compound	space group	case	method	remark	result	observed
Al2NP	R3m	+1% uniaxial strain along [1-100]	DFT-HSE06	-	calculated lowest direct bandgap 0.264 eV	-
K2PdF4	I4/mmm	-1% biaxial strain in the (001) plane	DFT-PBE	-	density of states within about 0.2 eV of the Fermi energy 0.251 states/eV per atom; strain energy per atom 1.168 meV per atom; average in-plane normal stress (+ tensile, − compressive) -0.736 GPa	-
willemite-II Si3N4	I-43d	-	MS2	-	atomic volume 10 A^3/atom	Si3N4 (P63/m): volume = 10.42 Å³/atom (diffraction)
VMn2Si	Fm-3m	-	DFT-r2SCAN	doubtful	elastic modulus C12 96.63 GPa; elastic modulus C44 122.8 GPa; largest local magnetic moment (spin contribution) 3.274 μ_B; Hill-averaged Poisson ratio 0.286; longitudinal sound velocity v_l (polycrystalline) 5.382 km/s; v_t (polycrystal) 2.947 km/s	-
Mg3ZnO4	Cmmm	-3% biaxial strain in the (001) plane, other dimensions held	DFT-PBEsol	-	strain energy per atom 24.32 meV per atom; average in-plane normal stress (+ tensile, − compressive) -14.33 GPa	-
HfZrGeSiO8	I-4	-1.6% uniaxial strain along [001]	DFT-PBE	-	atomic volume 10 A^3/atom	-
TiAgAl2	P4/mmm	at 1.5 GPa	DFT-PBE	-	(V − V_0)/V_0 -1.333 %	-
cubic SrTiO3	Pm-3m	-	GW (G₀W₀@PBE)	-	calculated lowest direct bandgap 3.757 eV	smallest direct gap = 3.74 eV (photoelectrolysis quantum efficiency)
ZrSi4GeN8	I-4	+1.6% biaxial strain in the (001) plane, other dimensions held	GFN1-xTB (tight binding)	-	strain energy per atom 6.969 meV per atom; average in-plane normal stress (+ tensile, − compressive) 6.063 GPa	-
Au2PbS3	Cc	-	DFT-PBE	-	directionally averaged hole effective mass (harmonic mean) 0.386 m0	-
Ag2InAlSe4	Aem2	-	DFT-PBEsol	-	atomic volume 26 A^3/atom	-
YbMg2SbBi	P3m1	-2.25% uniaxial strain along [0001]	DFT-HSE06	4f levels left out	calculated VBM–CBM gap 1.0 eV	-
WTiO4	P-421m	+4.5% biaxial strain in the (001) plane, other dimensions held	DFT-PBEsol	-	mean NN distance 2.005 angstrom; minimum first-shell distance around O 1.993 angstrom; largest O–ligand distance in the first coordination shell 2.151 angstrom	-
Li4H4SeSO10	P1	+0.5% uniaxial strain along [100]	DFT-PBEsol	-	electron effective mass 1.11 m0	-
InTaS2Se2	-	free-standing 2D crystal	DFT-PBE	-	a-axis length 3.666 angstrom; b 6.888 angstrom; mean NN distance 2.523 angstrom; vertical distance between the top and bottom atoms 3.131 angstrom	-
TaMo2CrN4	P-6m2	-	DFT-PBEsol	-	density of states within about 0.2 eV of the Fermi energy 0.464 states/eV per atom	-
Cs2Te	Fm-3m	-	DFT (LDA)	-	ρ 4.056 g/cc; mean NN distance 3.740 angstrom; a-axis length 8.637 angstrom; mean bond length between the Cs site and its 4 nearest neighbours 3.740 angstrom	Cs2Te (Pnma): density = 4.3 g/cm³ (pycnometric)
Ba2ZrSnO6	P4/mmm	+1.5% biaxial strain in the (100) plane	rigid-ion Morse (force field)	-	atomic volume 15 A^3/atom	-
Pt2SSe3	-	sheet, +2% biaxial strain in its plane	DFT (LDA)	doubtful	ionisation energy 5.6 eV	-
Na2TaNbO6	R3	-	DFT-PBE	-	a-axis length 5.543 angstrom; unit-cell parameter c 13.84 angstrom; ρ 5.626 g/cc; mean NN distance 2.022 angstrom; minimum first-shell distance around Ta 1.917 angstrom; largest Ta–ligand distance in the first coordination shell 2.097 angstrom	-
MgCrSi	C2	-	DFT-PBEsol	-	magnetization M 0.2 μB/atom	-
CuSbTe2	P3m1	-	DFT (LDA)	-	density of states within about 0.2 eV of the Fermi energy 0.475 states/eV per atom; Fermi velocity averaged over the Fermi surface 4.274 10⁵ m/s	-
InVCSn	P3m1	-	revPBE	-	density of states within about 0.2 eV of the Fermi energy 0.767 states/eV per atom; Fermi velocity averaged over the Fermi surface 2.959 10⁵ m/s; spin polarization near the Fermi level 23.30 %; largest local magnetic moment (spin contribution) 1.193 μ_B	-
SnS2	I-42d	-	PET-MAD-S 1.6+D3(BJ) (machine-learned potential)	doubtful: it relaxed to a cell whose proportions differ from the given one's by over 8%	atomic volume 27 A^3/atom	-
Mg3FeSi2O8	Pmc21	+2.25% uniaxial strain along [010], other dimensions held	DFT-r2SCAN	-	magnetization M 0.3 μB/atom	-
MnFeGe2	P21	-0.8% uniaxial strain along [100]	DFT-PBE	-	a-axis length 4.672 angstrom; b 4.724 angstrom; unit-cell parameter c 4.724 angstrom; ρ 8.159 g/cc; mean NN distance 2.387 angstrom; minimum first-shell distance around Mn 2.410 angstrom	-
CGeSi14	P-42m	-	PET-MAD-S 1.6 (machine-learned potential)	-	Hill-averaged shear modulus G_H 63.04 GPa; Young's modulus (Voigt–Reuss–Hill average) 155.1 GPa; elastic modulus C11 157.8 GPa; elastic modulus C12 64.93 GPa; elastic modulus C13 64.12 GPa; elastic modulus C33 159.6 GPa	-
HfCoB2	I-4m2	-	DFT-PBE	doubtful: it includes the strain energy of another functional's geometry	ΔH_f -0.4 eV per atom	-
HfZrN2	P-6m2	-	rSCAN	-	density of states within about 0.2 eV of the Fermi energy 0.249 states/eV per atom	-
In3GaPAs3	Pmm2	-	DFT-r2SCAN	-	frequency of the lowest Γ-point optical mode (negative values denote imaginary frequencies) 48.29 cm⁻¹	-
Pb2HfTiO6	I4mm	-1% biaxial strain in the (100) plane	DFT-PBEsol	-	directionally averaged hole effective mass (harmonic mean) 0.481 m0; strain energy per atom 2.289 meV per atom; average in-plane normal stress (+ tensile, − compressive) -2.575 GPa	-
Ba2ZnTeO6	Fm-3m	+2% biaxial strain in the (001) plane, other dimensions held	DFT-PBEsol	without LO-TO splitting	highest optical phonon frequency at Γ 647 cm⁻¹	-